Within HSE06, rhombohedral BiScTe3 in No. 160 is found to have a computed lowest direct bandgap of 1.34 eV. As measured, Sr2CoSi2O7 (P-421m) has a static permittivity of 8.9 (polycrystal, microwave measurement). Within r2SCAN+U, with HSE06's ε∞, Sr2CoSi2O7 in P-421m is found to have a static relative permittivity of 8.3. Within r2SCAN, the (30-31) surface of D019 Mn3Ga is found to have a WF of 4.28 eV. Within r2SCAN with independent particles and HSE06's gap, where absorption reaches 1 per μm, monoclinic In2Se5 in No. 12 (remark: by direct transitions alone, 0.36 eV above the indirect gap) is found to have an E(α = 1 μm⁻¹) of 1.80 eV. triclinic Cu2Zn3(PO4)4 in No. 1 was studied in r2SCAN+U (remark: the magnetic order is undecided), where its maximum local moment m_max equals 0.30 μB, its net magnetization equals 0.00 T and its energy advantage of parallel spin alignment over the best alternative arrangement equals 0.0 meV per magnetic atom. monoclinic AlNbO4 in C2/m was studied in a calculation of effective masses (r2SCAN on HSE06's structure, without spin-orbit coupling), where its energy separation to the next conduction band at the CBM equals 0.51 eV, its smallest energy separation to the next band among states near the valence band maximum equals 0.07 eV, its mh* along the lightest direction equals 3.15 m0, its mh* along the heaviest direction equals 7.26 m0, its energy separation between the VBM and the opposite-spin valence band edge equals 0.00 eV and its separation ΔE between the top valence band and the next lower band at the hole band edge equals 0.32 eV. Within DD-r2SCANH with spin-orbit coupling, rhombohedral AgScSeS in No. 160 is found to have a computed bandgap energy of 1.98 eV. Within r2SCAN, rhombohedral CdGaSbTe in No. 160 is found to have a density ρ of 5.62 g/cm^3, a signed distance to the hull of all other phases (positive above) of 43 meV/atom and a crystal binding energy relative to isolated atoms of 2.53 eV per atom. Within r2SCAN, monoclinic NaFe3Al9 in No. 12 is found to have a density ρ of 3.66 g/cm^3, a signed distance to the hull of all other phases (positive above) of 60 meV/atom, a crystal binding energy relative to isolated atoms of 3.79 eV per atom and a DOS at the Fermi level of 0.44 per eV per atom. MgSnN2 in Pna21 was studied in HSE06 with spin-orbit coupling where it matters, at 300 K, where its n-type DOS effective mass md* at the HSE06 level equals 0.20 m0. Within r2SCAN, Fe2Co2Ge in R-3m is found to have a computed bandgap energy of 0.00 eV. monoclinic Nb2Mo2C3 in No. 12 was studied in r2SCAN, where its width of the spectral range with hyperbolic behavior equals 0.00 eV, its chroma equals 4, its lightness in CIE L*a*b* colour space equals 80, its a* equals -2, its colour coordinate b* equals 4 and its plasma energy (minimum over polarisation directions) equals 3.29 eV. monoclinic CsTlSiSe3 in No. 12 was studied in G0W0 with spin-orbit coupling, where its computed bandgap energy equals 3.41 eV. Within Meep, on r2SCAN+rVV10, tetragonal HfPd15Sn4 in No. 123 is found to have an ER of the wire-grid polarizer (WGP) at 365 nm of 25.8 dB and a WGP transmittance at 365 nm of 67 %. Within r2SCAN, tetragonal Mg2Pd3Au in No. 123 is found to have a root-mean-square Fermi speed ⟨v_F²⟩^(1/2) of 7.80 10⁵ m/s, a plasma frequency for light polarized along a of 5.71 eV, a plasma frequency for light polarized along b of 5.71 eV and a plasma frequency ωp along c of 4.54 eV. Within DD-r2SCANH with spin-orbit coupling, orthorhombic Zn2SiO5 in No. 44 is found to have a difference between the lowest direct and fundamental band gaps (E_dir − Eg) in DD-r2SCANH of 0.04 eV. sulvanite Cu3NbTe4 in P-43m was studied in r2SCAN, where its r2SCAN-BTE phonon thermal conductivity at room temperature, maximised over all directions equals 5.01 W/(m·K). Within r2SCAN, the (312) surface of tetragonal Ti2PtGa in No. 139 is found to have a surface formation energy of 1.85 J m⁻². orthorhombic Ag2GeTeSe2 in No. 44 was studied in r2SCAN, with independent particles, where its film extinction coefficient at 365 nm equals 1.36 and its film refractive index at 365 nm equals 3.01. Within r2SCAN, cubic Nb13In3 in No. 202 (spin-orbit: if heavy) is found to have a ρph(300 K) along the best-conducting direction (r2SCAN, SOC-corrected where applicable) of 142.23 μΩ·cm, a resistivity along the most resistive direction divided by that along the least resistive (r²SCAN, any spin-orbit correction included) of 1.00, an electrical resistivity due to phonon scattering at 77 K in the Ziman approximation, using r2SCAN with any correction for spin-orbit interaction of 24.37 μΩ·cm, a temperature coefficient of resistivity (TCR) due to electron-phonon scattering at room temperature of 0.355 % per K, a r2SCAN Drude scattering time τ of electrons at room temperature, including any SOC correction of 3.7 fs and a bare plasma frequency from the r2SCAN functional, after any correction for spin-orbit effects of 3.04 eV. Within HSE06, monoclinic Al2Te5 in No. 12 is found to have a computed lowest direct bandgap of 1.76 eV and a computed electronic band gap Eg with SOC included of 1.32 eV. Within a fit to the RPA's screening (on r2SCAN's bands), rhombohedral Sc2S3 (scandium(III) sulfide) in No. 148 is found to have an inverse screening length μ of 1.29 Å⁻¹. Within r2SCAN, orthorhombic Nb6AlC4 in No. 63 is found to have an atomic volume of 13.0 Å3/atom. Within Boltzmann equation in PET-MAD, on a structure that the potential relaxed and DFT didn't, monoclinic ordered In0.5Ga0.5As0.75P0.25 in No. 5 (temperature: 300) is found to have a fractional contribution of the wave-like channel to κph at room temperature from the BTE using a machine-learning potential (MLP) of 0.40 %, a four-phonon scattering rate normalized to the total rate for heat-carrying phonons at room temperature (BTE with MLP force constants) of 8.8 %, a MLIP-BTE mean free path Λ50 at 50% thermal conductivity accumulation at room temperature of 286.7 nm, a BTE-calculated a-axis lattice thermal conductivity κL at room temperature using a machine learning potential (MLP) of 16.66 W/(m·K), a lattice thermal conductivity along the b axis at room temperature from the Boltzmann transport equation with a machine-learning potential of 17.06 W/(m·K) and a MLIP-based BTE lattice thermal conductivity along c at room temperature of 17.59 W/(m·K).